Simulation summary

mBJ predicts that scandium carbodiimide [#12] has a theoretical band gap in mBJ of 3.55 eV.

mBJ predicts that Li4Mn2CuAs3 [P63/mmc] has a theoretical band gap in mBJ of 0.09 eV.

Experimentally, InSb (F-43m) has a band gap of 0.23 eV (zinc blende, literature experimental data extrapolated to 0 K). mBJ predicts that zinc-blende InSb [F-43m] has a theoretical band gap in mBJ of 0.31 eV.